Computed values

According to DFT-PBE, CdZnO2 (Cm) (-1.5% biaxial strain in the (001) plane) has a length of lattice vector a of 12.45 Å, a unit-cell edge length b of 3.392 Å, a c-axis lattice parameter of 8.419 Å, a density of 6.051 g/cm3, an average nearest-neighbour interatomic distance of 2.063 Å and a shortest O–neighbor distance in the first coordination shell of 1.997 Å.
At the SCAN level, AuCuSn2 (Pnnm) shows a computed Eg of 0.00 eV.
At the DFT-r2SCAN level, β-silicon nitride shows a computed Eg of 4.99 eV. As measured, Si3N4 (amorphous) has a band gap of 5.0 eV (298 K).
At the PET-MAD-S 1.6 (machine-learned potential) level, β-tin (under biaxial strain of -1% in the (001) plane) shows a V/N of 27.2 Å³ per atom. Experimentally, unstrained Sn (I41/amd) has a volume of 27.05 Å³/atom (diffraction).